Formula, Space group, System, Method, Remark, Result, lab value
Co3Ir7, C2/m, -, r²SCAN, -, formation energy 0.04 eV per atom, -
clinoenstatite (magnesium metasilicate), P2₁/c, -, r²SCAN, -, bulk modulus 116 GPa, "bulk modulus 111.1 GPa (single crystal, single-crystal X-ray diffraction under pressure)"
calcium cadmium germanide (CaCdGe), P-62m, -, r²SCAN, -, density 5.43 g/cm³; energy above competing phases -63 meV/atom; cohesive energy 2.93 eV/atom; states at Fermi level 0.04 per eV per atom, -
brucite magnesium dihydroxide, -, -, r2SCAN+rVV10, -, density 2.47 g/cm³; energy above competing phases -21 meV/atom; cohesive energy 4.35 eV/atom, "density 2.4 g/cm³ (brucite), cohesive energy 2005.9 kJ/mol (298 K)"
Ga-Al-Bi compound GaAlBi₂, I-42d, -, r2SCAN+rVV10, -, bulk modulus 45 GPa, -
samarium platinum silicide (SmPt₂Si₂), P4/nmm, (1 0 0) facet, r²SCAN, -, surface energy 1.38 J/m², -
Mn-Co-Ga compound MnCoGa, I4mm, -, r²SCAN, -, formation energy -0.26 eV per atom, -
scandium iron arsenide (Sc₆FeAs₂), P-62m, (11-21) facet, r²SCAN, -, surface energy 1.29 J/m², -
double perovskite cesium sodium yttrium chloride(1 0 0) slab, -, -, r2SCAN+rVV10, -, surface energy 0.33 J/m², -
BaAuO2, C2/m, -, HSE06, -, computed band gap 2.74 eV, -
Sr₃ZnAs₂O₉, P-3m1, -, r2SCANh, -, net magnetic moment 0.00 μB per atom, -
Y-Ni-Sn compound YNiSn, Pnma, -, r²SCAN, -, density 7.28 g/cm³; energy above competing phases -40 meV/atom; cohesive energy 4.72 eV/atom; states at Fermi level 0.52 per eV per atom, -
Ba₂Mg(BO₃)₂, R-3m, -, r²SCAN, -, density 5.05 g/cm³; energy above competing phases -32 meV/atom; cohesive energy 6.22 eV/atom, -
SbAsTe₃, C2/m, -, r2SCAN+rVV10, -, net magnetic moment 0.00 μB per atom, -
scandium vanadium oxide (Sc₃VO₆), R-3, -, DFT (HSE06), -, band gap of the HSE06 run from which G0W0 starts 2.94 eV, -
cubic strontium chromite(2 1 0) slab, -, -, r²SCAN, -, surface energy 0.96 J/m², -
Ca-Th-Pd compound CaTh₄Pd₁₅, P4/mmm, -, r²SCAN, -, bulk modulus 139 GPa, -
V2B, I4/mcm, -, r²SCAN, -, density 6.00 g/cm³; energy above competing phases 55 meV/atom; cohesive energy 5.79 eV/atom; states at Fermi level 0.58 per eV per atom, -
thorium carbide (Th₂C), Fd-3m, (1 0 0) facet, r²SCAN, -, work function 2.93 eV, -
strontium gallium oxide (Sr₃Ga₂O₆), P2₁/c, (0 1 0) facet, r²SCAN, -, surface energy 0.79 J/m², -
aluminum vanadium oxide (AlV₃O₉), C2/c, -, r2SCAN+U, -, shear modulus 35 GPa; Young's modulus 85 GPa, -
Ba2CoGe2O7, C2/c, -, PBEsol+DMFT at 600 K, -, magnetic ions' share of the states at the poorer edge of that gap 0.00 %, -
Pr₂SnSi₂Se₈, Cc, -, G0W0 from HSE06, 4f levels left out, least direct gap by G0W0 from HSE06 3.00 eV; excess of the least direct gap over the band gap by G0W0 from HSE06 0.05 eV, -
nickel vanadium sulfide (NiV₂S₄), C2/m, -, r²SCAN, -, bulk modulus 81 GPa, -
Sc4TiCo5, P4/mmm, -, r²SCAN, -, largest atomic moment 1.25 μB; magnetisation 0.13 T; size of the spin polarisation at Fermi level 36 %, -
HfSn2F8, C2/m, -, HSE06, -, computed least direct gap 5.39 eV, -
Al6Ge5, R-3c, -, HSE06, -, computed least direct gap 1.12 eV; computed band gap with spin-orbit coupling 0.78 eV, -
B-Ta2O5, C2/c, (111) surface, r²SCAN, -, surface energy 1.01 J/m², -
Cu4MnS4, I-42m, -, r²SCAN, -, formation energy -0.45 eV per atom, -
Y-Cu compound Y₃Cu₂, P4/mbm, (3 1 0) facet, r²SCAN, -, surface energy 1.09 J/m², -
Th2NbB6C3, P6/mmm, (11-21) surface, GGA-PBEsol, -, surface energy 2.10 J/m², -
vanadium molybdenum oxide (V₂Mo₂O₁₁), C2/m, -, r2SCAN+U, -, volume 13.5 Å³ per atom, -